Computed values

At the hybrid DFT (HSE06) level, orthorhombic HfScLuC2 in Imm2 shows a volume of 16.2 Å³ per atom.

At the PET-OMat-S (machine-learned potential) level, tetragonal Sn4InCo in P4/mmm shows a volume of 25.6 Å³ per atom.

At the sX-LDA level, trigonal Bi4P2S3 in P-3m1 shows a volume of 24.8 Å³ per atom.

In the lab, MgTe (P63mc) shows a volume of 32.42 Å³/atom (diffraction). According to PET-OMat-S (machine-learned potential), wurtzite MgTe in P63mc has a volume of 34.5 Å³ per atom.

According to PET-OMat-S (machine-learned potential), In3AlAs2P2 in P3m1 has a volume of 26.4 Å³ per atom.

According to DFT-LDA, triclinic Bi2ScSbS6 in P1 has a volume of 24.9 Å³ per atom.

At the mBEEF level, Sr2Se3 in I41md shows a volume of 29.4 Å³ per atom.

At the BLYP+U level, MgHg2Zn3Te6 in P3m1 (-3.6% uniaxial strain along [0001]) shows a volume of 34.2 Å³ per atom.

At the r2SCAN+SOC level, orthorhombic Au2Cs3I in Immm (-3% uniaxial strain along [001]) shows a volume of 51.4 Å³ per atom.

According to DFT-LDA, tetragonal Ni2CuW in I-4m2 has a volume of 11.6 Å³ per atom.

Experiment gives unstrained Ga2Se3 (Cc) a volume of 24.56 Å³/atom (diffraction). According to hybrid DFT (HSE06), β-digallium triselenide (+0.8% biaxial strain in the (001) plane) has a volume of 25.8 Å³ per atom.

As measured, MgMoO4 (C2/m) has a volume of 13.23 Å³/atom (293 K, diffraction). At the DFT (r2SCAN) level, monoclinic MgMoO4 (magnesium molybdate) in C2/c shows a volume of 11.3 Å³ per atom.

At the DFT (r2SCAN) level, tetragonal HfCaN2 in I4_1/amd shows a volume of 12.9 Å³ per atom.

According to DFT (PBEsol), RhPt5 in C2/m (+2.4% uniaxial strain along [100]) has a volume of 14.9 Å³ per atom.

According to rev-vdW-DF2, trigonal W2CuCoP4 in P-3m1 has a volume of 13.8 Å³ per atom.

At the WC level, rhombohedral ScNaSeTe in R3m shows a volume of 25.2 Å³ per atom.